DFT results

Within HSE06 with 15% exact exchange, VO<sub>2</sub>(B) (share: 15) is found to have a HSE06 band gap with 15% exact exchange of 0.00 eV. In the lab, VO2 (C2/m) shows a band gap of 0.6 eV (give or take 0.1, in a phase that strain holds, at an unstated temperature, by infrared spectroscopy and ellipsometry, on a twinned crystal).